First-principles data

When NbW₂AlN₄ in P3m1 is calculated with DFT (PBEsol), the V/N is 11.6 A^3/atom.

When SrN3Br in P21/m is calculated with PET-MAD-S 1.6+D3(BJ) (machine-learned potential), the V/N is 17.9 A^3/atom.

When Ga₂Al₂N₃P in P3m1 is calculated with DFT-LDA, the V/N is 12.5 A^3/atom.

When TaMnIrAl in F-43m (uniaxial strain ε = -0.75% along [111]) is calculated with r2SCAN50, the V/N is 13.8 A^3/atom.

We ran r2SCAN meta-GGA on NaLi₂AgI₄ in I-42m and found that its V/N is 36.2 A^3/atom.

We ran PET-OMAD-S (machine-learned potential) on Na2LaTlI6 in R3 (at 3 GPa) and found that its V/N is 35.4 A^3/atom.

We ran HSE06 hybrid DFT on AgHgAsO₄ in I-4 and found that its V/N is 17.7 A^3/atom.

We ran r2SCAN meta-GGA on GaAl4N5 in Immm (+1.5% uniaxial strain along [010]) and found that its V/N is 8.5 A^3/atom.

We ran SCAN+rVV10 on L12 NbRu₃ (uniaxial strain ε = +1% along [001]) and found that its V/N is 14.4 A^3/atom.

We ran r2SCAN meta-GGA on SrGa₂S₂Se₂ in Cccm and found that its V/N is 25.6 A^3/atom.

We ran OFR2 on ScAgCuIn in F-43m and found that its V/N is 17.4 A^3/atom.

We ran MACE-MPA-0 (machine-learned potential) on chalcopyrite MgGeP₂ and found that its V/N is 22.3 A^3/atom.

We ran PET-OMat-S (machine-learned potential) on YIr2GeP in I4mm and found that its V/N is 16.9 A^3/atom.

We ran DFT (PBEsol) on Ru7Cu in Fm-3m and found that its V/N is 13.2 A^3/atom.

We ran HSE06 hybrid DFT on Ni₅Li in P4/mmm and found that its V/N is 11.2 A^3/atom.

When Al₃PAsSb in P3m1 is calculated with PET-OMat-S (machine-learned potential), the V/N is 24.7 A^3/atom.

We ran Stillinger-Weber (force field) on CdZn₄Se₄Te in R3m (-1.6% biaxial strain parallel to (11-20)) and found that its V/N is 24.3 A^3/atom.

When MnGaGe in P4/nmm (-2.4% biaxial strain parallel to (100)) is calculated with HISS (remark: doubtful), the V/N is 17.0 A^3/atom.

When CdSbO₂F in P2₁/m (+0.5% biaxial strain parallel to (100)) is calculated with SevenNet-l3i5+D3(BJ) (machine-learned potential), the V/N is 15.7 A^3/atom.

We ran r2SCAN meta-GGA on RuNi7 in Fm-3m and found that its V/N is 11.1 A^3/atom.

When CdPbF₆ in R-3 is calculated with r2SCAN+rVV10, the V/N is 14.8 A^3/atom.

We ran PET-OMAD-S (machine-learned potential) on Ga4Bi3As in R3m and found that its V/N is 29.3 A^3/atom.

When LiCuInAlTe₂S₂ in P1 is calculated with r2SCAN+SOC, the V/N is 24.8 A^3/atom.

When Ti₃GeTe₈ in P2 is calculated with r2SCAN meta-GGA, the V/N is 28.2 A^3/atom.

When Mo₄S₃Se₂Te₃ in P3m1 is calculated with optB88-vdW, the V/N is 22.3 A^3/atom.

When Pd₂CuZn in Cmmm is calculated with vdW-DF3-opt1, the V/N is 13.4 A^3/atom.

We ran PET-OMAD-S (machine-learned potential) on ordered Si₀.₂₅Sn₀.₇₅O₂ in C2/m and found that its V/N is 11.0 A^3/atom.

We ran r2SCAN+D4 on SiC in P42/mnm (-1% uniaxial strain along [100]) and found that its V/N is 10.6 A^3/atom. In experiments on unstrained SiC (R3m), the volume is 10.33 Å³/atom (diffraction).

We ran r2SCAN meta-GGA on Sr₂Ru₄Si₂AsP in Amm2 (uniaxial strain ε = -2% along [010]) and found that its V/N is 18.2 A^3/atom.

We ran r2SCAN meta-GGA on ordered W₀.₇₅Mo₀.₂₅ in P4/mmm and found that its V/N is 15.9 A^3/atom.

When In₄GaAl₃As₈ in I-4m2 is calculated with PET-MAD-S 1.6+D3(BJ) (machine-learned potential), the V/N is 25.1 A^3/atom.

We ran SevenNet-0 (machine-learned potential) on In₂Ga₂As₃Sb in P3m1 and found that its V/N is 28.3 A^3/atom.